Computed values

Crystal, Space group, Method, Result, experimental value
rutile-type silica, -, HSEsol, calculated direct gap Eg^dir 7.99 eV; density 4.36 g/cm3, "optical gap 8.75 eV (single crystal, 290 K, optical absorption threshold), density 4.287 g/cm³ (stishovite, calculated from cell)"
Cs3YF6, Pm-3n, DFT (r2SCAN), calculated direct gap Eg^dir 6.36 eV, -
ZnLu2PbO5, #44, r²SCANh, calculated direct gap Eg^dir 4.39 eV; density 9.79 g/cm3, -
Ni3ZnMg2O6, #47, DFT (r2SCAN), calculated direct gap Eg^dir 2.51 eV, -